[PBEsol+D3(BJ)] silicon dioxide, (100)-oriented film, ≈8 Å thick, O → Se substitution at the outermost O sites (remark: doubtful): average DOS within approximately ±0.2 eV of the Fermi level = 0.090 states/eV per atom
[GGA-PBEsol] B20 NiSi (P213), (001) surface, 6.7 Å film: average DOS within approximately ±0.2 eV of the Fermi level = 0.379 states/eV per atom
[GGA-PBE] (001)-oriented CoFe2Ni surface (Cmcm), 6.2 Å thin film: average DOS within approximately ±0.2 eV of the Fermi level = 0.879 states/eV per atom, spin polarization ratio near the Fermi energy = -59.59 %, maximum site-projected spin moment = 2.917 Bohr magnetons
[rSCAN] ZrTe2 (P-3m1), sheet, 3 layers: average DOS within approximately ±0.2 eV of the Fermi level = 0.269 states/eV per atom
[GGA-PBE] (100)-oriented CrCuF4 surface (Cmmm), 10.1 Å thin film (remark: doubtful): average DOS within approximately ±0.2 eV of the Fermi level = 0.331 states/eV per atom, spin polarization ratio near the Fermi energy = 30.33 %
[GGA-PBEsol] CoWP (Pnma), (001) surface, 13.5 Å film: average DOS within approximately ±0.2 eV of the Fermi level = 0.685 states/eV per atom
[GGA-PBEsol] InLiO (P4/mmm), (110) surface, 10.7 Å film: average DOS within approximately ±0.2 eV of the Fermi level = 0.177 states/eV per atom
[GGA-PBE] TiSi (Cmmm): average DOS within approximately ±0.2 eV of the Fermi level = 0.540 states/eV per atom
[GGA-PBEsol] (100)-oriented Cr2Tl surface (I4/mmm), 6.1 Å thin film (remark: doubtful): average DOS within approximately ±0.2 eV of the Fermi level = 0.808 states/eV per atom
[GGA-PBEsol] TiW (P21/m), (001) surface, 10.3 Å film: average DOS within approximately ±0.2 eV of the Fermi level = 1.403 states/eV per atom
[GGA-PBE] (100)-oriented MoNbW surface (Fmm2), 6.4 Å thin film: average DOS within approximately ±0.2 eV of the Fermi level = 1.434 states/eV per atom
[r²SCAN+D3(BJ)] CuO2Sn (P4mm), ultrathin sheet, thickness of 2 layers (remark: doubtful): average DOS within approximately ±0.2 eV of the Fermi level = 0.220 states/eV per atom
[GGA-PBEsol] (11-20)-oriented F6PdPt surface (R-3), 5.3 Å thin film: average DOS within approximately ±0.2 eV of the Fermi level = 1.447 states/eV per atom
[GGA-PBE] 4H-copper: average DOS within approximately ±0.2 eV of the Fermi level = 0.312 states/eV per atom, average v_F = 10.22 10⁵ m/s
[GGA-PBEsol] (110)-oriented L10 FeNi surface, 3.5 Å thin film: average DOS within approximately ±0.2 eV of the Fermi level = 1.048 states/eV per atom, spin polarization ratio near the Fermi energy = -55.40 %, maximum site-projected spin moment = 2.798 Bohr magnetons
[r²SCAN] NiCuAl2 (P4/mmm): average DOS within approximately ±0.2 eV of the Fermi level = 0.219 states/eV per atom
[GGA-PBE] (110)-oriented BaHg surface (Pm-3m), 14.4 Å thin film: average DOS within approximately ±0.2 eV of the Fermi level = 0.794 states/eV per atom
[GGA-PBEsol] AlAsGa2Sb2 (I-4m2): average DOS within approximately ±0.2 eV of the Fermi level = 0.370 states/eV per atom
[GGA-PBEsol] (100)-oriented AgAs2CaCo surface (I-4m2), 6.2 Å thin film: average DOS within approximately ±0.2 eV of the Fermi level = 0.602 states/eV per atom
[LDA] (100)-oriented Ge3LaRh surface (I4mm), 6.6 Å thin film: average DOS within approximately ±0.2 eV of the Fermi level = 0.380 states/eV per atom
[PW91] ferrite (iron), (111) facet, 9.8 Å thin film: average DOS within approximately ±0.2 eV of the Fermi level = 1.069 states/eV per atom, spin polarization ratio near the Fermi energy = -26.48 %, maximum site-projected spin moment = 3.101 Bohr magnetons
[GGA-PBE] (11-20)-oriented CMoNNb surface (P3m1), 7.3 Å thin film: average DOS within approximately ±0.2 eV of the Fermi level = 0.422 states/eV per atom
[GGA-PBE] beta-iron monoboride (Pnma): average DOS within approximately ±0.2 eV of the Fermi level = 0.783 states/eV per atom, spin polarization ratio near the Fermi energy = -72.82 %, maximum site-projected spin moment = 1.186 Bohr magnetons; vs experimental value: ordered moment = 1.1 μB (for Fe, 4 K, magnetisation)
[vdW-DF-cx] (010)-oriented MoSi2Ti surface (P21/m), 9.9 Å thin film: average DOS within approximately ±0.2 eV of the Fermi level = 0.666 states/eV per atom
[GGA-PBE] (110)-oriented CsCl-type AgSc surface, 7.2 Å thin film: average DOS within approximately ±0.2 eV of the Fermi level = 1.173 states/eV per atom
[GGA-PBEsol] LiYGa4 (P-6m2), (11-20) surface, 8.7 Å film: average DOS within approximately ±0.2 eV of the Fermi level = 0.582 states/eV per atom
[GGA-PBE] CHf5N4 (I4/m): average DOS within approximately ±0.2 eV of the Fermi level = 0.285 states/eV per atom
[GGA-PBE] (10-10)-oriented N2TaZr surface (P-3m1), 10.4 Å thin film: average DOS within approximately ±0.2 eV of the Fermi level = 0.466 states/eV per atom
[GGA-PBEsol] (111)-oriented nickel surface (Fm-3m), 8.0 Å thin film: average DOS within approximately ±0.2 eV of the Fermi level = 1.777 states/eV per atom, spin polarization ratio near the Fermi energy = -81.09 %, maximum site-projected spin moment = 0.655 Bohr magnetons
[r²SCAN] (111)-oriented cerium hexaboride surface (Pm-3m), 7.1 Å thin film (remark: doubtful): average DOS within approximately ±0.2 eV of the Fermi level = 0.279 states/eV per atom, spin polarization ratio near the Fermi energy = 69.83 %
[GGA-PBE] rock-salt lanthanum monoselenide (Fm-3m): average DOS within approximately ±0.2 eV of the Fermi level = 0.498 states/eV per atom, average v_F = 8.430 10⁵ m/s
[GGA-PBE] (001)-oriented B1 zirconium mononitride surface, 11.5 Å thin film: average DOS within approximately ±0.2 eV of the Fermi level = 0.357 states/eV per atom